Computed values

Compound; Space group; Case; Method; Remark; Mean electron mass [electron masses]; lab value
C18H4F4N4S4; P-1; at 3 GPa; r2SCAN+D3(BJ); doubtful; 1.46; -
phosphorus(III) fluoride; #40; +0.75% (100) biaxial strain; r2SCAN+D3(BJ); -; 2.03; -
In2AlGa2P4As; #8; -; r2SCAN; -; 0.12; -
molybdenum(IV) selenide; #187; at 2 GPa; GFN1-xTB (tight binding); doubtful: it relaxed to a cell whose proportions differ from the given one's by over 8%; 0.97; MoSe2 (P63/mmc): electron mass = 0.8 m_e (monolayer)
C7H3F2P; #11; -; r2SCAN+D4; -; 2.73; -
AlPSiS; #156; -; LDA (VWN); -; 0.56; -
6H-carborundum; -; shear strain of +2.25% between the [1-100] and [11-20] directions; HLE17; -; 0.54; unstrained SiC (6H, P63mc): electron mass = 0.61 m_e
MnGe4Te5; #79; -; HISS; not the ground state; 0.18; -
rutile SnO2; P42/mnm; -1.5% biaxial strain in the (100) plane; WC; -; 0.18; unstrained SnO2 (P42/mnm): electron mass = 0.3 m_e (density-of-states)
LaSH; #187; -; TASK; -; 0.45; -
Ba2LuInAu2Te6; #12; -; HISS+SOC; -; 0.24; -
AlB2N2P; #156; -; BLYP; doubtful; 0.44; -
AtIBr2; #36; -; MGGAC; doubtful; 0.26; -
Sr3TiGeO7; #107; -; r2SCAN+rVV10; -; 0.64; -
Rb2SrCdSb2; #115; -; WC; -; 0.10; -
C6Al2Cl10N2S4; #2; +2% strain applied along the [001] axis; r2SCAN+D3(BJ); doubtful; 2.31; -
Ga3Al2P4As; R3m; on the lattice of In3Al2P4As; SOGGA11; -; 0.06; -
Pb3P2Se6; #147; +1% strain applied along the [1-100] axis; PBEsol; -; 0.38; -
Ag2O3; Fdd2; -1% biaxial strain in the (100) plane; r2SCAN; -; 0.87; -
Rb2TeCl4I2; I4/m; -; r2SCAN; -; 0.66; -
alpha-AgSbS2; C2/c; -; PBEsol; -; 0.44; -
InGaP2; P3m1; -; GLLB-SC; -; 0.19; InGaP2 (alloy, F-43m): electron mass = 0.092 m_e (film, optically detected cyclotron resonance)
YScCu2O4; P-3m1; -3.6% biaxial strain in the (0001) plane, other dimensions held; r2SCAN; -; 0.86; -
NaCuBi2O2Se2; P-4m2; -; r2SCAN; -; 0.31; -
C30H20; #2; -; rVV10; doubtful; 4.98; -
Cu2SiSe3; #36; -; LDA; -; 0.09; -
scheelite LuNbO4; I41/a; +1.6% biaxial strain in the (001) plane; HSE06; -; 2.10; -
YGaN2; C2/m; on the lattice of YInN2; PBEsol; -; 0.13; -
C7H6FN3O4S2; #1; +1.2% (001) biaxial strain; optB88-vdW; doubtful; 7.89; -
NaBeSb; #129; -; PBEsol; doubtful: two programs disagree under PBEsol; 0.35; -
LiICl2; #194; -; vdW-DF-cx; -; 0.52; -
Co2WSi3; P-4m2; -; r2SCAN; doubtful: the gap is so narrow that the bands may be inverted; 0.37; -